Simulation summary

formula, symmetry, system, theory, remark, result, experimental value
InGaN2, P-4m2, -, GGA-PBEsol, -, V/N 13.3 Å3/atom, -
monoclinic Ag4MnO6V, C2/c, -, PBE+U, -, V/N 13.7 Å3/atom, -
NaLiCu2S2, Immm, -, GGA-PBEsol, -, lowest q = 0 optical phonon frequency ν_opt (minus sign if imaginary) -26.25 1/cm, -
Ge3C, Cm, -, GFN1-xTB (tight binding), -, B_0 85 GPa, -
hcp La, P63/mmc, (0001) plane strained biaxially by -0.8%, revPBE+D3(BJ), -, lowest q = 0 optical phonon frequency ν_opt (minus sign if imaginary) 19.91 1/cm, -
hexagonal MnO7P2, P63/m, AFM stacking of FM (0001) layers, GGA-PBEsol, -, V/N 12.3 Å3/atom, -
thortveitite-type Cd2As2O7, C2/m, -, LAK, -, computed bandgap energy 2.48 eV, -
BrPV, -, "two-dimensional crystal, biaxially strained in plane by +2%", HSE, "doubtful: a missing or small moment may come from starting with too little spin, or none", computed bandgap energy 0.00 eV, -
trigonal Ge2S5SbSc, P3m1, -, GLLB-SC, -, electron effective mass 0.75 m_0, -
rhombohedral LiNbS3, R-3, -1.5% [1-100] uniaxial strain, GGA-PBEsol, -, strain averaged over the two transverse directions 0.417 %, -
hexagonal Co3Fe, P-6m2, -, GGA-PBE, -, magnetic moment per atom 1.81 μ_B/atom, -
AlN, -, -, SCAN, -, V/N 10.4 Å3/atom, volume 10.43 Å³/atom (diffraction)
magnesiochromite (Cr2MgO4), -, -1.6% [111] uniaxial strain, rigid-ion Morse (force field), not the ground state, V/N 10.5 Å3/atom, unstrained Cr2MgO4 (Fd-3m): volume 10.33 Å³/atom (diffraction)
tetragonal AlLaS3, I-4m2, keeping the LaAlSe3 lattice, PET-OMat-S+D3(BJ) (machine-learned potential), -, B_0 35 GPa, -
orthorhombic C2Ge2Si3Sn, Amm2, -, GGA-PBE, doubtful: it includes the strain energy of another functional's geometry, formation energy from the elements 0.41 eV/atom, -
α-quartz SiO2, P3221, +3% uniaxial strain along [1-100], r²SCAN, -, V/N 12.9 Å3/atom, unstrained SiO2 (P3121): volume 12.58 Å³/atom (diffraction)
orthorhombic AuInO, Cmme, (100) plane strained biaxially by -3%, GGA-PBEsol, -, maximum distance from Au to its first-shell neighbors 2.011 Å; relative change in the (100) interplanar spacing 4.342 %, -
rhombohedral Ga2N5Sc2Y, R3m, keeping the YSc2In2N5 lattice, GGA-PBE, -, computed smallest direct gap 1.642 eV, -
orthorhombic O6Si2Zr, Immm, -, HSE, -, computed bandgap energy 3.63 eV, -
tetragonal CdO4Sn3, P4mm, external pressure of 1 GPa, rev-vdW-DF2, -, V/N 17.4 Å3/atom, -
RbRe2O6, Fd-3m, -, PET-OMat-S (machine-learned potential), -, longitudinal wave velocity of the polycrystalline aggregate 5.788 km s⁻¹; shear sound speed (polycrystalline) 3.374 km s⁻¹; Debye temperature Θ_D from the average sound velocity 448.9 K, -
RuWN2, P4/mmm, -, GGA-PBEsol, -, electronic density of states near the Fermi level (within about 0.2 eV) 0.770 states/eV per atom; avg. Fermi velocity v_F 3.842 10⁵ m/s, -
cubic AlLaO3, -, -, PBE+D3, -, relative energy E_rel (reference: R-3c structure) 5.04 meV per atom, -
orthorhombic Mg3Se5Zn2, Immm, -, GGA-PBEsol, doubtful, electron effective mass 0.23 m_0, -